Computed values

CrRbSe₂O₈ [P3̄, No. 147] was studied in DFT-HSE06, where its computed band gap equals 4.8 eV.
Within AM05, Pb₃MgS₃Se [R3m, No. 160] (+4.5% (0001) biaxial strain, out-of-plane dimension fixed) is found to have a computed band gap of 0.6 eV.
Within DFT-HSE06, EuCd₂Sb₂ [P3̄m1, No. 164] (remark: doubtful) is found to have a computed band gap of 0.2 eV. When it is measured, the band gap is 0.52 eV (4 K, infrared transmission edge).
Sr2PtAl [R3m] (+2.4% biaxial strain in the (0001) plane) was studied in DFT-r2SCAN, where its computed band gap equals 0.0 eV.
PbCsBr₃ [Cmcm, No. 63] (uniaxial strain ε = +2% along [100]) was studied in revPBE0, where its computed band gap equals 4.3 eV.
Within LDA (VWN), TaMo2O8 [P-3m1] is found to have a computed band gap of 0.0 eV.
PbH₃BrClF [Pnma, No. 62] (with the lattice vectors of SnH₃BrClF) was studied in rVV10, where its computed band gap equals 2.3 eV.
Within WC, SbVO₄ [I4₁/a, No. 88] is found to have a computed band gap of 1.2 eV.
Within GW (G₀W₀@r2SCAN), C₂H₄N₂S₂ [P2₁/c, No. 14] (under 4 GPa pressure) is found to have a computed band gap of 3.8 eV.
Within DFT-r2SCAN, Mn₂YbLiP₂ [P3̄m1, No. 164] (remark: not the ground state; doubtful) is found to have a computed band gap of 0.0 eV.
Within HSEsol, ordered Al₄.₅In₁.₅N [P3̄m1, No. 164] is found to have a computed band gap of 0.0 eV.
AgSbSe [Pnma, No. 62] (uniaxial strain ε = -0.8% along [001]) was studied in DFT-PBEsol, where its computed band gap equals 0.0 eV.